Computed values

Task: estimate the MACE-MPA-0 (machine-learned potential) result for Nb3AlC2 [P6_3/mmc].
Answer: bulk modulus 218 GPa

Q: What does Stillinger-Weber (force field) give for CdZnTe2 [P3m1]?
A: The volume is 31.0 Å³/atom.

Q: What does GGA-PBEsol give for Hg2GeSe4 [I-4] (+1.5% biaxial strain in the (100) plane)?
A: The theoretical smallest direct gap is 0.302 eV.
In experiments on unstrained Hg2GeSe4 (I-4), the band gap is 1.17 eV (powder, UV-vis diffuse reflectance).

Q: What does GGA-PBEsol give for TaNb2AsO10 [Pm] (-2% uniaxial strain along [010])?
A: The volume is 13.1 Å³/atom.

Task: estimate the GGA-PBEsol result for VHfCN [P4/mmm] (remark: doubtful).
Answer: net magnetic moment 0.00 μB/atom

Q: What does PET-OMAD-S (machine-learned potential) give for TaVSi4 [P2]?
A: The volume is 13.4 Å³/atom.

Task: estimate the GGA-PBE result for BiSbSe3 [C2].
Answer: volume 30.7 Å³/atom

Task: estimate the GGA-PBE result for WSTe [P6_3mc] (remark: doubtful: it includes the strain energy of another functional's geometry).
Answer: formation energy -0.33 eV/atom

Q: What does LDA give for hcp Ni [P63/mmc] (remark: doubtful)?
A: The mean Fermi velocity is 2.224 10⁵ m/s.

Task: estimate the GGA-PBEsol result for Cd2ZnN2 [I4/mmm].
Answer: elastic constant C33 202.4 GPa, elastic constant C44 15.17 GPa, Poisson's ratio (Hill average) 0.381, longitudinal speed of sound in a polycrystal 4.511 km/s, transverse speed of sound in a polycrystal 1.976 km/s and elastic Debye temperature 272.6 K

Q: What does GGA-PBEsol give for Cd3CoS4 [Amm2]?
A: The net magnetic moment is 0.37 μB/atom.

Task: estimate the RPBE result for ordered Cd0.25Zn0.75O [Cm] (-1% uniaxial strain along [100]).
Answer: mean electron effective mass 0.10 m_e